Calculations on ordered Ag₂CdSn₀.₅Ge₀.₅S₄ (space group Pm, no. 6) (external pressure of 4.5 GPa) with r2SCAN yield an a of 6.604 Å, a lattice parameter b of 7.670 Å, a lattice parameter c of 7.004 Å, a mass density of 5.168 g/cm^3, a mean NN distance of 2.356 Å and a min. Ag–1NN distance of 2.436 Å. With PBEsol, we obtain for AlCu₄Co₂ (space group C2/m, no. 12) an a of 10.50 Å, a lattice parameter b of 2.589 Å, a lattice parameter c of 6.192 Å, a mass density of 8.372 g/cm^3, a mean NN distance of 2.440 Å and a conventional unit-cell parameter β of 109.9 deg. Calculations on IrTa₂ (space group I4/mmm, no. 139) (-1% uniaxial deformation along [001]) with r2SCAN yield an a of 2.901 Å, a lattice parameter c of 11.99 Å, a mass density of 18.24 g/cm^3, a mean NN distance of 2.780 Å, a min. Ir–1NN distance of 2.780 Å and a d_max from Ir to its first coordination shell of 2.901 Å. With HSE06+D3, we obtain for C₆H₁₆O₁₄ (space group P-1, no. 2) (external pressure of 2 GPa) an a of 6.007 Å, a lattice parameter b of 6.734 Å, a lattice parameter c of 7.102 Å, a mass density of 2.111 g/cm^3, a mean NN distance of 1.050 Å and a min. H–1NN distance of 0.972 Å. Calculations on sodium iron trifluoride (space group Cmcm, no. 63) (+2% uniaxial deformation along [010]) with PBEsol yield an a of 2.905 Å, a lattice parameter b of 10.67 Å, a lattice parameter c of 7.417 Å, a mass density of 3.926 g/cm^3, a mean NN distance of 2.111 Å and a min. Fe–1NN distance of 2.023 Å. When NaFeF3 (Cmcm) is measured, a = 3.138, b = 10.209, c = 7.459 Å (on the paper's own axes). With r2SCAN, we obtain for Cu₃V (space group P6₃/mmc, no. 194) an a of 5.248 Å, a lattice parameter c of 4.168 Å, a mass density of 8.069 g/cm^3 and a mean NN distance of 2.568 Å. Calculations on Ag₃SbTe₄ (space group C2/m, no. 12) with r2SCAN yield an a of 11.76 Å, a lattice parameter b of 8.431 Å, a lattice parameter c of 4.335 Å, a mass density of 7.388 g/cm^3, a mean NN distance of 2.863 Å and a conventional unit-cell parameter β of 90.78 deg. Calculations on CuBeSe2 (space group I-42d) (+1% uniaxial strain along [110]) with r2SCAN yield an a of 5.389 Å, a lattice parameter c of 10.34 Å, a mass density of 5.099 g/cm^3, a mean NN distance of 2.268 Å, a min. Cu–1NN distance of 2.373 Å and a d_max from Cu to its first coordination shell of 2.376 Å.